Simulation summary

* orthorhombic barium holmium zinc oxide BaHo2ZnO5 (space group #62): r2SCAN static dielectric constant 19 [experiment: static permittivity = 17.2 (ceramic, at 9.8 GHz)]
* trirutile ZnTa2O6: r²SCAN+D3 static dielectric constant 38 [experiment: ZnTa2O6 (Pbcn): static permittivity = 37.6 (ceramic, microwave frequency)]
* orthorhombic neodymium scandium oxide NdScO3 (space group #62): revPBE static dielectric constant 30 [experiment: static permittivity = 27 (perovskite, polycrystal)]
* KTA (KTiO(AsO4)): revPBE+D3 static dielectric constant 28 [experiment: static permittivity = 18]
* zinc oxide ZnO: PBE+D3 static dielectric constant 10 [experiment: static permittivity = 8.5 (wurtzite, 298 K)]
* tetragonal yttrium vanadium oxide YVO4 (space group #141): r2SCAN static dielectric constant 11 [experiment: static permittivity = 11.03 (polycrystal, microwave TE01δ resonator)]
* kyawthuite (BiSbO4) (space group #15): r²SCAN+D3 static dielectric constant 20 [experiment: static permittivity = 19.3 (powder, microwave dielectric measurement)]
* cubic SrCl2: r²SCAN+rVV10 static dielectric constant 7 [experiment: static permittivity = 9.19 (298 K)]
* tetragonal barium neodymium zinc oxide BaNd2ZnO5 (space group #140): PBE+D3 static dielectric constant 27 [experiment: static permittivity = 22.6 (ceramic, microwave frequency)]
* cubic NaBa4Sb3O12 (space group #229): PBE static dielectric constant 33 [experiment: static permittivity = 14.8 (cubic, at 1 MHz)]
* rock-salt CaS (space group Fm-3m): BLYP static dielectric constant 13 [experiment: static permittivity = 9.3]
* ilmenite-type NiTiO3: r²SCAN+rVV10, with HSE06's ε∞ static dielectric constant 19 [experiment: static permittivity = 14.83 (powder, 0 K, capacitance at 1 kHz)]
* MgFe2O4 (space group Imma): r²SCAN+rVV10, with HSE06's ε∞ static dielectric constant 16 [experiment: MgFe2O4 (Fd-3m): static permittivity = 8.5 (298 K)]
* monoclinic La2Ti2O7: HSE06+D3 static dielectric constant 47 [experiment: static permittivity = 47 ((110) layered perovskite, at microwave frequency)]
* delafossite CuAlO2 (space group R-3m): PBE static dielectric constant 10 [experiment: static permittivity = 5.5 (single crystal, along c, polarized infrared reflectance)]
* B1 RbCl: B3LYP static dielectric constant 5 [experiment: static permittivity = 4.77 (NaCl structure, 200 K)]
* tetragonal CuB2O4 (space group #122): r²SCAN, with HSE06's ε∞ static dielectric constant 6 [experiment: static permittivity = 5.3 (tetragonal, ceramic, 293 K, terahertz time domain spectroscopy)]
* chalcopyrite CdGeP2 (space group I-42d): HSE06 static dielectric constant 12 [experiment: static permittivity = 12.02 (chalcopyrite)]
* HoFeO3 perovskite: RPBE static dielectric constant 54
* triclinic potassium molybdenum oxide K2Mo2O7 (space group #2): PBEsol static dielectric constant 12 [experiment: static permittivity = 7.5 (triclinic, ceramic, at microwave frequency)]
* Na2W2O7 (space group Cmce): r²SCANh static dielectric constant 8 [experiment: static permittivity = 8.1 (ceramic, microwave frequency)]
* barite (BaSO4): HSE06+D3 static dielectric constant 11 [experiment: static permittivity = 7.3 (barite, powder, mineral filler grade)]
* zinc-blende ZnS: RPBE static dielectric constant 10 [experiment: static permittivity = 8.3 (sphalerite, mineral)]
* zabuyelite (Li2CO3): PBE+D3 static dielectric constant 5 [experiment: static permittivity = 4.9 (291 K, at 200 kHz)]
* alpha-Al2O3 (space group R-3c): revPBE static dielectric constant 11 [experiment: static permittivity = 9.8 (corundum, substrate ceramic)]
* B2 TlCl: HSEsol static dielectric constant 66 [experiment: static permittivity = 32.2 (293 K, at 1 to 100 kHz)]
* CsCl-type CsBr (space group Pm-3m): revPBE static dielectric constant 15 [experiment: static permittivity = 6.51 (CsCl type)]
* fluorite EuF2: PBEsol+U (remark: on the crystal relaxed again in that) static dielectric constant 8 [experiment: static permittivity = 7.7 (298 K, at 1-300 kHz)]
* 2H-MoSe2: r²SCAN0 static dielectric constant 12 [experiment: static permittivity = 20 (in the basal plane)]
* cubic BAs (space group #216): PBEsol static dielectric constant 10
* weissbergite (TlSbS2): LDA static dielectric constant 46 [experiment: static permittivity = 11.891 (300 K)]
* tetragonal spinel LiZnNbO4 (space group P4322): PBE+D3 static dielectric constant 17 [experiment: static permittivity = 14.6 (powder, microwave resonance at 8.7 GHz)]